Compound, Space group, Case, Functional, Remark, Result, lab value
LaCuO2, "C2/m, no. 12", -, HSE06, -, a-axis length 6.637 Å; lattice parameter b 3.832 Å; c-axis lattice parameter 6.110 Å; mass density 5.377 g/cc; average nearest-neighbour interatomic distance 1.972 Å; mean nearest-neighbour (NN) distance of lanthanum for a coordination number of 6 2.441 Å, -
CuAuSn, "I4/mmm, no. 139", under uniaxial strain of +1.5% in the [110] direction, PBEsol, -, volume per atom 17.8 Å^3/atom, -
ZrTi2ZnIn2, "I4/mmm, no. 139", -, LDA, doubtful: it includes the strain energy of another functional's geometry, formation energy from the elements -0.26 eV/atom, -
PbFCl-type BaFBr, -, -, r²SCAN, -, computed band gap 5.41 eV, band gap 8.3 eV (excitation spectrum threshold)